First-principles data

Formula	Space group	System	Functional	Remark	Result	lab value
intermetallic TiRu4NiAl2	R-3m, No. 166	-	DFT (PBEsol)	-	formation energy -0.49 eV/atom	-
Ga2NP	Pmma	-	r2SCAN+D3(BJ)	doubtful: the cells may differ in a second way, such as a distortion that only some of them made, so their differences needn't come from the stated change	computed band gap 0.00 eV	-
C6H14P4O4Te2	P-1, No. 2	under biaxial strain of +2.4% in the (001) plane	DFT (LDA)	-	computed band gap 0.57 eV	-
AlIn2P2As	I4/mmm, No. 139	-	PBEsol+D3(BJ)	-	density of states within about 0.2 eV of the Fermi level 0.460 states/eV per atom	-
intermetallic LiNbIrTl	F-43m, No. 216	-	HSE12	-	computed smallest direct gap 1.766 eV; hole mass (harmonic mean over directions) 0.314 m_e	-
PdS	P63/mmc	-2% biaxial strain in the (0001) plane	DFT (r2SCAN)	-	volume 16.0 Å³/atom	unstrained PdS (P42/m): volume = 17.08 Å³/atom (diffraction)
CrPt2Ni	I-4m2	-	DFT (PBEsol)	-	volume 13.2 Å³/atom	-
zinc tin sulfide ZnSnS3	R-3, No. 148	-	DFT (LDA)	-	mean electron effective mass 0.12 m_e	-
intermetallic Ni2Cu	P-3m1, No. 164	under biaxial strain of -0.75% in the (0001) plane	PET-OMat-S (machine-learned potential)	-	volume 10.9 Å³/atom	-
LiAgSr2Te2F2	P-4m2	-	DFT (r2SCAN)	-	formation energy -2.37 eV/atom	-
Mg2Cd3Te5	I-4m2	-	r2SCAN+D4	-	volume 34.2 Å³/atom	-
Ga2Al3InN6	P1	-	DFT (PBEsol)	-	median energy of the optical transitions 7.265 eV	-
Cs2AgCuTe2	P-6m2	-	SevenNet-0 (machine-learned potential)	-	bulk modulus 19 GPa	-
lead tin mercury sulfide Pb2SnHgS4	P2/m, No. 10	-	MACE-MPA-0 (machine-learned potential)	-	volume 25.1 Å³/atom	-
manganese cadmium gallium carbide Mn4CdGaC2	P-6m2, No. 187	-	DFT (r2SCAN)	-	net magnetic moment 1.27 μB/atom	-
BaCa2Ag2Ga2	R-3m	-	PET-OMat-S (machine-learned potential)	-	elastic constant C44 14.59 GPa; Poisson's ratio (Hill average) 0.303; longitudinal speed of sound in a polycrystal 3.249 km/s; transverse speed of sound in a polycrystal 1.728 km/s; elastic Debye temperature 187.3 K	-
strontium lead tin oxide SrPbSn2O6	I-42m, No. 121	+3% biaxial strain in (100), no Poisson relaxation	DFT (PBEsol)	-	computed band gap 1.17 eV	-
yttrium copper selenide YCuSe2	C2/m, No. 12	-	DFT (PBEsol)	-	mean electron effective mass 0.69 m_e	-
intermetallic TaCu2In	P4/mmm, No. 123	-	DFT (PBEsol)	-	density 11.55 g/cm³; mean distance to the nearest neighbour 2.722 Å; lattice constant a 2.908 Å; lattice constant c 7.187 Å; mean distance from the Cu site to its 9 nearest neighbours 2.751 Å	-
barium hafnium lead oxide BaHfPb2O6	P4mm, No. 99	-	SevenNet-l3i5 (machine-learned potential)	doubtful: it relaxed to a cell whose proportions differ from the given one's by over 8%	formation energy -2.11 eV/atom	-
intermetallic CrIr4Rh2Pd	P-4m2, No. 115	-	vdW-DF	-	net magnetic moment 0.07 μB/atom	-
hcp Ar	-	external pressure of 1 GPa	HISS	-	computed band gap 11.35 eV	Ar (solid) at ambient pressure: band gap = 14.15 eV (20 K, from exciton series limit, vacuum ultraviolet reflectance)
yttrium indium aluminum nitride YIn3AlN5	Imm2, No. 44	constrained to the ScIn3AlN5 lattice	hybrid DFT (HSE06)	-	mean distance to the nearest neighbour 2.069 Å; mean distance from the Y site to its 4 nearest neighbours 2.193 Å	-
intermetallic TaPd	R-3m, No. 166	-	SevenNet-0 (machine-learned potential)	-	elastic Debye temperature 202.8 K	-